DFT results

Q: What does DFT-PBE give for hexagonal In₃La₃TlGa₂ intermetallic (P6̄)?
A: The volume is 27.4 Å3/atom.

Q: What does DFT-PBE give for monoclinic hafnium tungsten oxide (HfWO₅) (Pm) (under biaxial strain of -0.75% in the (100) plane)?
A: The computed lowest direct bandgap is 0.934 eV.

Task: estimate the GFN1-xTB (tight binding) result for orthorhombic silver copper mercury iodide (AgCuHgI₄) (P222).
Answer: volume 36.3 Å3/atom

Task: estimate the LAK result for FeIr2Ni (P4/mmm).
Answer: net spin moment 1.37 μB per atom

Q: What does DFT (LDA) give for trigonal zinc indium sulfide (Zn₃In₂S₆) (P3m1) (under biaxial strain of +3.6% in the (0001) plane)?
A: The volume is 21.1 Å3/atom.
Experimentally, unstrained Zn3In2S6 (P3m1) has a volume of 22.29 Å³/atom (diffraction).

Q: What does PET-OMat-S (machine-learned potential) give for cubic manganese platinum phosphide (MnPtP) (F4̄3m)?
A: The bulk modulus is 122 GPa.

Task: estimate the DFT-PBE result for HfGe2SiO8 (C2).
Answer: ΔH_f -2.23 eV per atom

Task: estimate the DFT-r2SCAN result for cubic SnSiO₄ (F4̄3m).
Answer: average electron effective mass 0.51 m₀

Q: What does PW91 give for monoclinic Pb₂SO₅ (C2/m) (under biaxial strain of +2% in the (001) plane)?
A: The strain energy is 2.449 meV per atom and the average of the two in-plane principal stresses (tension taken as positive) is 1.311 GPa.

Task: estimate the PBE+U result for triclinic vanadium iron lead oxide (V₂Fe₇Pb₄O₁₇) (P1).
Answer: net spin moment 0.20 μB per atom

Task: estimate the DFT-PBE result for rock-salt niobium carbide (under biaxial strain of +1.5% in the (001) plane).
Answer: density of states within about 0.2 eV of the Fermi energy 0.383 states/eV per atom, average v_F 7.838 10⁵ m/s, strain energy 10.20 meV per atom and average of the two in-plane principal stresses (tension taken as positive) 10.32 GPa

Task: estimate the GFN1-xTB (tight binding) result for orthorhombic AlB₇N₈ (Imm2) (under an applied pressure of 8 GPa).
Answer: volume 8.2 Å3/atom

Q: What does DFT (LDA) give for trigonal cadmium zinc selenide (CdZn₂Se₃) (P3m1)?
A: The computed bandgap is 0.66 eV.

Task: estimate the SCAN result for PrHg2 (P6/mmm) (+1.2% shear strain between [1-100] and [0001]) (remark: not the ground state; doubtful: it relaxed to a cell whose proportions differ from the given one's by over 8%).
Answer: density of states within about 0.2 eV of the Fermi energy 1.130 states/eV per atom, average v_F 2.639 10⁵ m/s, near-E_F spin polarization 64.76 %, largest local magnetic moment (spin contribution) 2.219 μ_B, strain energy -5.897 meV per atom and shearing stress 0.227 GPa

Task: estimate the WC result for YSc2Ga2N5 (R-3m).
Answer: harmonic mean of the directional hole effective masses 0.630 m₀

Q: What does PET-OMat-S (machine-learned potential) give for rhombohedral Mn₂SeTe (R3̄m)?
A: The volume is 21.6 Å3/atom.